Compound, Symmetry, Case, Functional, Volume [Å³/atom], lab value
BrPdS, C2/m, "(001) biaxial strain, ε = +3%", rev-vdW-DF2, 23.7, -
BiKSTe, R3m, -, DFT-r2SCAN, 32.0, -
Fe6ZnGe, P4/mmm, -, GAM, 12.5, -
CuPt₃Sn₄Sr₂, P4̄m2, -, PET-OMat-S (machine-learned potential), 23.6, -
CMo₂, Pnma, -, SevenNet-l3i5 (machine-learned potential), 12.6, -
Eu₂SeSnTe₂, Imm2, -, DFT-PBEsol, 30.7, -
CHfNbSn, P3̄m1, -, DFT-PBEsol, 16.2, -
BiCa₂O₆Sc, Fm3̄m, -, LAK, 13.9, -
LuF3, P63/mmc, -, DFT-PBEsol, 11.0, -
WNb3S7Te, Pm, at 1.5 GPa, rev-vdW-DF2, 19.4, -
wurtz-stannite Ag₂GeHgS₄, Pmn2₁, -, DFT-r2SCAN, 23.1, -
L21 AgAuZn₂, -, -, DFT-HSE06, 15.8, volume = 15.60 Å³/atom (diffraction)